Calculated properties

PtSe4 in P21/c | r2SCAN+rVV10 | compression modulus: 38 GPa
Hf2AuC in P63/mmc | r2SCAN meta-GGA | compression modulus: 169 GPa
MoBO3 in R-3c | r2SCAN meta-GGA | compression modulus: 197 GPa
WFeO4 in P2/c | r2SCAN meta-GGA | compression modulus: 135 GPa [observed: bulk modulus 136 GPa (powder, high-pressure XRD to 20 GPa)]
Sr2AlTa3O11 in R-3c | r2SCAN meta-GGA | compression modulus: 195 GPa
SrAlSn in P-3m1 | r2SCAN meta-GGA | compression modulus: 43 GPa
Bi2Ba2CsO7 in I4/mmm | DFT (PBEsol) | compression modulus: 95 GPa
Ag2BeSiO4 in C2221 | r2SCAN meta-GGA | compression modulus: 139 GPa
tetragonal scheelite VBiO4 | r2SCAN+U | compression modulus: 139 GPa [observed: VBiO4 (C2/c): bulk modulus 150 GPa]
Sb2Se3 in C2/m | r2SCAN+rVV10 | compression modulus: 28 GPa [observed: Sb2Se3 (Pnma): bulk modulus 30 GPa (powder, pressure-volume equation of state)]
CdSiTe3 in P-31m | r2SCAN+D3 | compression modulus: 30 GPa
Nb3SrO8 in Amm2 | r2SCAN meta-GGA | compression modulus: 196 GPa
Hg3CuO4 in C2/c | r2SCAN+U | compression modulus: 50 GPa
TaNbNi6 in Pmm2 | r2SCAN meta-GGA | compression modulus: 237 GPa
Cu2HgSiSe2S2 in C2 | r2SCAN meta-GGA | compression modulus: 73 GPa
rock-salt YO | DFT (PBEsol) | compression modulus: 158 GPa
Cu2ZnGaSi2P3S3 in P2 | r2SCAN+rVV10 | compression modulus: 95 GPa
InPSe2S2 in C2 | r2SCAN+rVV10 | compression modulus: 25 GPa
LaAsSe in Pnma | r2SCAN+rVV10 | compression modulus: 68 GPa
Ca7LaPt2 in C2/m | r2SCAN meta-GGA | compression modulus: 21 GPa
Mg10N in C2/m | r2SCAN meta-GGA | compression modulus: 44 GPa
Y14Cu2P6S7 in R-3m | r2SCAN meta-GGA | compression modulus: 91 GPa
SnY in Cmcm | r2SCAN meta-GGA | compression modulus: 70 GPa
ilmenite-type LiTaO3 in R-3 | r2SCAN meta-GGA | compression modulus: 93 GPa [observed: LiTaO3 (trigonal, R3c): bulk modulus 126.36 GPa (298 K, adiabatic, Hill average of single-crystal elastic constants)]